| compound | space group | system | method | remark | result | expt. |
|---|---|---|---|---|---|---|
| AlGa5P6 | C222 | biaxial ε_∥ = -1.2%, (001) plane | r2SCAN | - | softest optical mode frequency at q = 0 (negative if unstable) 102.6 cm^-1; average electronic part of the relative permittivity 8.963; mean long-wavelength refractive index 2.994 | - |
| AlGaIn2S6 | P-6m2 | - | RPBE+D3 | - | V/N 21.3 Å³/atom | - |
| fluorite-type CoSi2 | Fm-3m | uniaxially strained by +1% along [111] | PBE | without LO-TO splitting | highest optical phonon frequency at Γ 331 cm^-1 | - |
| Cd3Cu2P10 | R3m | uniaxially strained by -1% along [1-100] | PBEsol | doubtful | electron effective mass 0.23 m0 | - |
| C3TaWZr | P-3m1 | P-3m1-ordered, unlike-pair fraction 33% | LDA | doubtful: it includes the strain energy of another functional's geometry | energy difference ΔE with respect to the P3m1 ordered configuration -2.601 meV/atom | - |
| Fe3Pd3Pt2 | P-4m2 | - | EAM (force field) | without LO-TO splitting | highest optical phonon frequency at Γ 234 cm^-1 | - |
| GaInO3 II | - | uniaxially strained by +1.5% along [0001] | PBEsol | without LO-TO splitting | highest optical phonon frequency at Γ 629 cm^-1 | - |
| Mo3TaW2 | Pm | uniaxially strained by +1.5% along [100] | PBEsol | - | V/N 15.9 Å³/atom | - |
| Al2In4N5Sb | Cm | - | optB88-vdW | - | theoretical bandgap energy 0.00 eV | - |
| ordered Si0.5Ge0.5 | Cm | biaxial ε_∥ = +3.6%, (001) plane | revTPSS | - | strain energy 27.09 meV/atom; avg. in-plane stress (+ = tension) 5.306 GPa | - |
| ordered Cd0.5Zn0.5Se | P-4m2 | - | PET-MAD-S 1.6 (machine-learned potential) | - | bulk modulus 54 GPa | - |
| CdIn2Te4 | Ama2 | - | HSE06@PBE | - | theoretical bandgap energy 0.97 eV | CdIn2Te4 (I-4): band gap 1.27 eV (optical absorption) |
| ordered AlAs0.8Sb0.2 | R3m | uniaxially strained by +1.6% along [0001] | PBEsol | - | hole effective mass (harmonic mean over directions) 0.262 m0; strain energy 2.193 meV/atom; uniaxial tensile stress (negative in compression) 1.858 GPa | - |
| ordered WS1.5Se0.5 | - | 2D sheet, ε_biax = +3% in plane | GFN1-xTB (tight binding) | - | strain energy 21.52 meV/atom; average in-plane stress σ_2D (+ tensile, − compressive) 3.613 N/m | - |
| F5InNi | Cmcm | - | PBE+U | - | V/N 14.9 Å³/atom | - |
| LaP2Pd2 | I4/mmm | - | PBEsol | - | V/N 17.1 Å³/atom | - |
| Mo3P | I-42m | uniaxially strained by +0.8% along [100] | PBEsol | - | c 4.791 Å; density 9.273 g/cc; nearest-neighbor distance averaged over all atoms 2.455 Å; d_min(Mo–first shell) 2.424 Å; largest Mo–ligand distance in the first coordination shell 3.191 Å; avg. transverse strain ε_T -0.272 % | unstrained Mo3P (tetragonal, I-42m): density 9.07 g/cm³; unstrained Mo3P (α-V3S type, I-42m): a = 9.794, c = 4.827 Å |
| alpha-AlLiO2 | - | uniaxially strained by -0.5% along [0001] | r2SCAN | - | strain energy 0.168 meV/atom; uniaxial tensile stress (negative in compression) -1.353 GPa | - |
| AgBr6Rb2Sc | P4/mmm | P4/mmm-ordered, unlike-pair fraction 67% | LDA | doubtful: it includes the strain energy of another functional's geometry | energy difference ΔE with respect to the Fm-3m ordered configuration 21.23 meV/atom | - |
| HfTiSiGeTe8 | - | sheet | PBE | - | theoretical smallest direct gap 0.576 eV | - |
| CaMn2O4 | C2/c | - | revPBE | - | highest spin moment of any atom 3.072 μB | CaMn2O4 (orthorhombic, Pbcm): ordered moment 3.6 μB (for Mn, 4.2 K) |
| Br6Cs2PbZn | Pmm2 | - | HSE06@PBE | - | theoretical smallest direct gap 2.532 eV | - |
| NbSe8W3 | Imm2 | under 2 GPa pressure | PBE+D3(BJ) | - | unit cell dimension a 3.294 Å; b 24.80 Å; c 5.706 Å; density 9.091 g/cc; nearest-neighbor distance averaged over all atoms 2.534 Å; d_min(Se–first shell) 2.526 Å | - |
| FePd9 | P-6m2 | using the FeCo9 cell parameters | revPBE | - | theoretical bandgap energy 0.00 eV | - |
| rhombohedral Sb | - | - | MACE-MPA-0 (machine-learned potential) | doubtful: it relaxed to a cell whose proportions differ from the given one's by over 8% | highest Gamma-point phonon wavenumber of the calculated cell 163.4 cm^-1 | - |
| AlBNP | P-6m2 | - | r2SCAN+SOC | - | theoretical smallest direct gap 1.156 eV | - |
| ordered Cs0.75Rb1.25O | Cm | Cm-ordered, unlike-pair fraction 58% | RPBE | - | theoretical smallest direct gap 0.690 eV | - |
| klockmannite CuSe | P63/mmc | - | PBEsol+D3(BJ) | - | density of states N(E) averaged over approximately E_F ± 0.4 eV 0.342 states/eV per atom | - |
| C5SiSn6 | Cm | - | optB86b-vdW | - | density of states N(E) averaged over approximately E_F ± 0.4 eV 0.257 states/eV per atom | - |
| Ti3MoSi8 | C222 | -0.5% biaxial strain in the (001) plane | PBEsol | - | V/N 13.5 Å³/atom | - |
| gamma-GaSe | - | biaxial ε_∥ = +1%, (0001) plane | SevenNet-0+D3(BJ) (machine-learned potential) | - | softest optical mode frequency at q = 0 (negative if unstable) 45.06 cm^-1 | - |
| CTeTiZn | R3m | - | r2SCAN | - | V/N 19.7 Å³/atom | - |